Volume, by material and method

C20H16Cl2O4S2 (P-1)
- lab: 10.71 Å³/atom (150 K, diffraction)
- calculated, r2SCAN+rVV10: 10.24 Å³/atom

LiGaSi (F-43m)
- lab: 18.83 Å³/atom (diffraction)
- calculated, a learned potential, on a structure that the potential relaxed and DFT didn't, by a learned potential, on a structure that it relaxed and DFT didn't: 16.77 Å³/atom

C6H6N10O10 (P21/c)
- lab: 11.43 Å³/atom (298 K, diffraction)
- calculated, r2SCAN+rVV10: 10.49 Å³/atom

ZnSnF6 (R-3)
- lab: 13.55 Å³/atom (diffraction)
- calculated, DFT-r2SCAN: 13.28 Å³/atom
- calculated, DFT-HSE06: 14.55 Å³/atom
- calculated, PBE0: 14.52 Å³/atom

monoclinic LiYO2 (P21/c)
- lab: 12.87 Å³/atom (diffraction)
- calculated, DFT-PBE: 13.18 Å³/atom
- calculated, DFT-r2SCAN: 12.96 Å³/atom
- calculated, DFT-PBEsol: 12.75 Å³/atom

KH2PO2 (C2/c)
- lab: 14.32 Å³/atom (296 K, diffraction)
- calculated, DFT-PBE: 15.49 Å³/atom
- calculated, DFT-r2SCAN: 14.08 Å³/atom
- calculated, r2SCAN+rVV10: 13.48 Å³/atom

Cs4Zr3Se14 (C2/c)
- lab: 31.93 Å³/atom (153 K, diffraction)
- calculated, r2SCAN+rVV10: 31.96 Å³/atom

Rb2Sn2O3 (R-3m)
- lab: 23.07 Å³/atom (diffraction)
- calculated, DFT (LDA): 21.58 Å³/atom
- calculated, DFT-r2SCAN: 23.3 Å³/atom
- calculated, DFT-HSE06: 23.66 Å³/atom

Ho(OH)2Cl (P21/m)
- lab: 11.86 Å³/atom (140 K, diffraction)
- calculated, DFT-PBEsol: 11.44 Å³/atom
- calculated, DFT-r2SCAN: 11.78 Å³/atom
- calculated, optB86b-vdW: 11.61 Å³/atom

C2H2O4 (P21/c)
- lab: 9.70 Å³/atom (228 K, diffraction)
- lab: 9.81 Å³/atom (298 K, diffraction)
- lab: 9.77 Å³/atom (264 K, diffraction)
- lab: 9.65 Å³/atom (192 K, diffraction)
- calculated, r2SCAN+D4: 9.17 Å³/atom
- calculated, PBEsol+D3: 8.542 Å³/atom
- calculated, HSE06+D3(BJ): 9.723 Å³/atom

Na3Nd(BO3)2 (P21/c)
- lab: 12.44 Å³/atom (diffraction)
- calculated, DFT-r2SCAN: 12.25 Å³/atom

ScFe6Ge6 (P6/mmm)
- lab: 13.66 Å³/atom (diffraction)
- calculated, DFT-r2SCAN: 13.84 Å³/atom
- calculated, PET-OMat-S (machine-learned potential): 13.79 Å³/atom
- calculated, DFT-PBE: 13.7 Å³/atom